Simulation summary

rhombohedral LuKS<sub>2</sub> [R-3m], (10-10) biaxial strain, ε = -1.5% / r²SCAN (remark: without LO-TO splitting) / top zone-centre optical mode: 292 cm-1; vs expt.: unstrained LuKS2 (R-3m): highest zone-centre phonon = 287 cm⁻¹ (single crystal, 300 K, Raman)
PbLaScO4 [I4mm] / SevenNet-0+D3(BJ) (machine-learned potential) / average volume per atom: 15 Å3/atom
tetragonal BaS<sub>3</sub> [P-42<sub>1</sub>m] / GGA-PBEsol / formation energy per atom: -1.1 eV atom⁻¹
HfZr3CN3 [R3m] / PET-OMat-S (machine-learned potential) / single-crystal elastic constant C44: 157.0 GPa / ν<sub>H</sub>: 0.246 / v<sub>L</sub> (polycrystal): 7.016 km s⁻¹ / polycrystalline shear wave velocity: 4.073 km s⁻¹ / elastic Debye temperature θ<sub>D</sub>: 583.3 K
rhombohedral MgGeN<sub>2</sub> [R3m] / revPBE+D3(BJ) / formation energy per atom: -0.5 eV atom⁻¹
orthorhombic Ta<sub>2</sub>O<sub>5</sub> [Pbam], shear strain of +3.38% between the [010] and [100] directions / mBJ / theoretical electronic band gap: 4.2 eV; vs expt.: unstrained Ta2O5 (phase not stated): band gap = 4.2 eV (300 K)
orthorhombic AlGaN<sub>2</sub> [Pmn2<sub>1</sub>] / DFT-LDA / m<sub>e</sub>*: 0.25 m₀
orthorhombic WCoP [Pnma] / r²SCAN / average volume per atom: 12 Å3/atom
trigonal Zn<sub>2</sub>SSe [P3m1], (0001) biaxial strain, ε = +0.5% / Stillinger-Weber (force field) / average volume per atom: 22 Å3/atom
orthorhombic W<sub>2</sub>TaN<sub>3</sub> [Amm2], (100) biaxial strain, ε = +3% / revPBE / density of states within about 0.2 eV of the Fermi energy: 0.488 states/eV per atom
orthorhombic Cd<sub>4</sub>S<sub>3</sub>Se [Pmm2], (001) biaxial strain, ε = +1.6% / r²SCAN (remark: without LO-TO splitting) / top zone-centre optical mode: 284 cm-1
trigonal TiSiO<sub>4</sub> [P321] / revTPSS (remark: doubtful: it includes the strain energy of another functional's geometry) / formation energy per atom: -2.8 eV atom⁻¹
orthorhombic NbRuO<sub>4</sub> [Cmmm] / LAK / density of states within about 0.2 eV of the Fermi energy: 0.538 states/eV per atom
PtSe<sub>2</sub>, 2D slab, biaxial strain ε<sub>∥</sub> = +0.75% / GGA-PBEsol / nearest-neighbor distance averaged over all atoms: 2.503 angstrom / distance between the outermost atomic planes: 2.562 angstrom / shortest bond length from Pt to its first coordination sphere: 2.503 angstrom / distance from Pt to its farthest first-shell neighbor: 2.503 angstrom
tetragonal AlCu [P4/mmm] / PBE+rVV10L (remark: without LO-TO splitting) / top zone-centre optical mode: 255 cm-1
cubic NiLi [Pm-3m] / GGA-PBE / average volume per atom: 11 Å3/atom